Calculated properties

[GGA-PBEsol] Ga3PSb2 (P3m1): cell volume per atom = 25.6 Å3/atom
[r2SCAN+SOC] Pb4GeSn3 (Cmm2): electronic DOS in a window of about ±0.2 eV centered on the Fermi energy = 0.145 states/eV per atom
[PBEsol+D3(BJ)] HgZn3S4 (P-43m, No. 215): cell volume per atom = 20.1 Å3/atom
[PET-OMat-S (machine-learned potential)] hexagonal Mn3Ge (P63/mmc), +1.6% biaxial strain in the (0001) plane: energy relative to the unstrained structure = 1.884 meV/atom, average in-plane normal stress (+ tensile, − compressive) = 2.322 GPa
[LDA] TaFe2In (Fm-3m, No. 225): electronic DOS in a window of about ±0.2 eV centered on the Fermi energy = 0.303 states/eV per atom, mean Fermi speed = 1.968 10⁵ m/s
[HSE] Cu3AlNi2O6 (C2/m, No. 12): total magnetic moment per atom = 0.17 μB/atom
[GGA-PBEsol] IrPtNiAl3 (P4mm, No. 99): bulk modulus K = 206 GPa
[PBEsol+DMFT] NbZr3N4 (Pmmm, No. 47): maximum PM-phase persistent d-shell moment = 0.119 Bohr magnetons, maximum equal-time d-shell moment = 1.607 Bohr magnetons, ratio of the quasiparticle effective mass to the band mass = 1.054
[r²SCAN] D022 VPt3 (I4/mmm, No. 139), -0.75% axial strain in the [110] direction: unit-cell parameter a = 3.847 Å, lattice parameter c = 7.933 Å, density = 18.00 g/cm3, ⟨d_NN⟩ = 2.710 Å, minimum distance from V to its nearest neighbors = 2.710 Å, d_max from V to its first coordination shell = 2.763 Å [measured: unstrained VPt3 (I4/mmm): a = 3.861, c = 7.824 Å (diffraction)]
[PET-OMAD-S (machine-learned potential)] Sn6GeSi3 (R3m): c44 = 13.91 GPa, Hill-averaged Poisson ratio = 0.333, empirically predicted hardness H_V = 2.862 GPa, longitudinal sound velocity v_l (polycrystalline) = 3.878 km s⁻¹, isotropic aggregate V_S = 1.939 km s⁻¹, Debye temperature from elastic constants = 211.7 K
[GGA-PBEsol] Mg2Ge2AsP3 (C2) (remark: doubtful): static dielectric constant ε_0 = 12.6
[r²SCAN] NbW3Ti2C3 (P3m1): room-temperature resistivity = 31.1 μΩ·cm
[WC] HfZr4Ga (P4/mmm, No. 123): electronic DOS in a window of about ±0.2 eV centered on the Fermi energy = 1.156 states/eV per atom
[HSE] Ca3ZnSn2 (P4/mmm, No. 123): formation energy = -0.49 eV/atom
[AFQMC] ZrNH (F-43m, No. 216): cell volume per atom = 10.3 Å3/atom
[PBEsol0] ZnGa2ZrN4 (I-4, No. 82): c33 = 218.0 GPa, c44 = 102.6 GPa, Hill-averaged Poisson ratio = 0.331, longitudinal sound velocity v_l (polycrystalline) = 6.807 km s⁻¹, isotropic aggregate V_S = 3.421 km s⁻¹, Debye temperature from elastic constants = 496.1 K
[GGA-PBEsol] Zn2AlBiO6 (R3, No. 146), -2% (11-20) biaxial strain: energy relative to the unstrained structure = 7.259 meV/atom, average in-plane normal stress (+ tensile, − compressive) = -5.541 GPa
[HSE] Pb2GeSn (P3m1, No. 156), -0.8% (0001) biaxial strain: cell volume per atom = 34.6 Å3/atom
[BEEF-vdW] TiMoAl2 (Imm2, No. 44): cell volume per atom = 15.7 Å3/atom
[GGA-PBEsol] BaPbO3 (Imma, No. 74): cell volume per atom = 15.7 Å3/atom [measured: volume 15.44 Å³/atom (diffraction)]
[GGA-PBEsol] orthorhombic Cu2GeSe3, -1% (010) biaxial strain: electronic DOS in a window of about ±0.2 eV centered on the Fermi energy = 0.138 states/eV per atom, energy relative to the unstrained structure = 1.700 meV/atom, average in-plane normal stress (+ tensile, − compressive) = -1.306 GPa
[PBEsol+SOC] SrMn2As2 (I4/mmm, No. 139), at 0.5 GPa (remark: doubtful: the gap is so narrow that the bands may be crossed or inverted): calculated direct band gap = 0.361 eV
[r2SCAN+D4] Mg2Zn4SSe2Te3 (Pm, No. 6) (remark: doubtful: it includes the strain energy of another functional's geometry): ΔH_mix relative to Zn6SSe2Te3 (Pm) and Mg6SSe2Te3 (Pm) = 18.50 meV/atom
[rev-vdW-DF2] h-BN, -0.5% axial strain in the [11-20] direction (remark: without LO-TO splitting): highest-frequency Γ mode without LO–TO splitting = 1354 cm^-1 [measured: unstrained BN (hexagonal, AA' stacking, P63/mmc): highest zone-centre phonon 1367 cm⁻¹ (infrared spectroscopy)]